| Crystal | Space group | Case | experiment | Theory | Remark | Result |
|---|---|---|---|---|---|---|
| trigonal Zn₂Ni₃Hf | P3̄m1, #164 | Zn-site In (next to 3 Hf, 8 Ni and 3 Zn), 1 in 12 | - | PBEsol | doubtful | energy of substitution 0.33 eV |
| cubic FeAgCs₂Cl₆ | - | - | band gap = 1.55 eV | HSE06 | not the ground state | calculated energy gap 2.04 eV |
| orthorhombic VWO₄ (010) surface | Pbcn, #60 | 16.6 Å film | - | r2SCAN | not the ground state | avg. NN distance rNN 1.884 Å; film thickness (nucleus to nucleus) 16.38 Å; closest atom–atom distance 1.779 Å |
| rhombohedral AlPdMgBa (112̄0) surface | R3m, #160 | 8.9 Å film | - | PBEsol | - | density of electronic states g(E) within roughly 0.2 eV on either side of the Fermi level 0.826 states/eV per atom |
| Mo₂WTa | - | slab model of the (010) surface, about 9 Å thick (on the ordered crystal's own axes) | - | PBEsol | - | lattice constant a 3.169 Å; unit-cell edge length b 8.935 Å; avg. NN distance rNN 2.683 Å; thickness between the outermost atoms 6.762 Å |
| tetragonal Mn₂La₂O₃Se₂ (100) surface | I4/mmm, #139 | 4.0 Å film | - | WC | not the ground state; doubtful: it includes the strain energy of another functional's geometry | specific surface energy 0.79 J/m² |
| orthorhombic ScLa₃H₄I₈ | Imm2, #44 | - | - | r2SCAN+D3(BJ) | - | directional harmonic mean hole mass ⟨1/mh*⟩⁻¹ 1.965 m₀; mixing energy relative to LaHI₂ and ScHI₂ in the P63/mmc structure 25.77 meV per atom |
| TaMo3S4Se4 | P1 | As substituting for Se (site 3 of 4), 1 in 8 | - | PET-OMat-S (machine-learned potential) | doubtful: it includes the strain energy of another functional's geometry | energy of substitution 1.27 eV |